rhombohedral Cd5SSe4 (R3m, #160) by HSE06 => calculated smallest direct gap 1.521 eV, direction-averaged hole mass mh (harmonic mean) 0.301 mₑ
CdS (P63mc) by GW (G0W0@HSE06) => calculated smallest direct gap 2.401 eV; vs lab value: CdS (sphalerite, F-43m): band gap 2.42 eV (298 K)
KAl2F7 (Cmmm) by LDA (VWN) => calculated smallest direct gap 6.348 eV
Pb2Zn2SSe3 (Pm) by optPBE-vdW => calculated smallest direct gap 0.590 eV
orthorhombic LiNO2 (Amm2, #38) by HSE06 (remark: doubtful: it relaxed to a cell whose proportions differ from the given one's by over 8%) => calculated smallest direct gap 3.040 eV
tetragonal KMgTlF4 (I4mm, #107) by B3PW91 => calculated smallest direct gap 5.569 eV
rhombohedral Ba4SrTe5 (R-3m, #166), ε = +3.6% along [0001], all other strain components zero by B3PW91 => calculated smallest direct gap 3.250 eV
tetragonal AgInS2, [100]–[001] shear strain: +3% by optB88-vdW => calculated smallest direct gap 0.214 eV; vs lab value: unstrained AgInS2 (chalcopyrite, I-42d): band gap 1.9 eV
hexagonal MgCN2 (P6_3/mmc, #194), under 4.5 GPa by DD-RSH-CAM => calculated smallest direct gap 6.902 eV
KLiSnS2 (C2/m), at 2 GPa by LDA => calculated smallest direct gap 1.496 eV
Pb4SnTe5 (R-3m) by HSE06 => calculated smallest direct gap 0.991 eV; vs lab value: Pb0.8Sn0.2Te (alloy, Fm-3m): band gap 0.21 eV (300 K, p-type, electrolyte contact, near-surface region, capacitance-voltage extrapolation)
BaGeAs2O8 (C2/m), -3% biaxial strain in the (001) plane, other dimensions held by LDA => calculated smallest direct gap 3.263 eV
MgAuO2 (C2/m) by PBEsol => calculated smallest direct gap 0.865 eV
cubic NaAgSe (F-43m, #216) by TASK => calculated smallest direct gap 1.311 eV
monoclinic SrMg3SnN4 (Cm, #8), under biaxial strain of +2.25% in the (001) plane by evGW@r2SCAN => calculated smallest direct gap 2.460 eV
tetragonal ZnCN2 (I-42d, #122), ε_[110] = -1%, uniaxial by r2SCAN => calculated smallest direct gap 4.269 eV
rhombohedral Ge3Si7 (R3m, #160), under biaxial strain of +1.5% in the (0001) plane by PBEsol => calculated smallest direct gap 0.744 eV
YHOSe (P21/m), -4.5% biaxial strain in the (001) plane by OFR2 => calculated smallest direct gap 2.514 eV
monoclinic NaAlS2 (C2/c, #15) by DD-RSH-CAM => calculated smallest direct gap 5.585 eV
tetragonal Hg2GeTe4 (I-4, #82) by DSH => calculated smallest direct gap 0.907 eV; vs lab value: band gap 0.4 eV (polycrystal, Goldsmid-Sharp estimate from the measured Seebeck maximum)
orthorhombic SrCaCdAsSb (Cmc2_1, #36), ε_[100] = -2%, uniaxial by M11 => calculated smallest direct gap 5.462 eV
hexagonal Ca3BAsO3 (P6_3/mmc, #194) by LMBJ => calculated smallest direct gap 3.536 eV
Fr2AsCl5 (I4mm) by TASK => calculated smallest direct gap 4.341 eV
tetragonal Ag2Cu2TiTe4 (I-42m, #121) by WC => calculated smallest direct gap 1.038 eV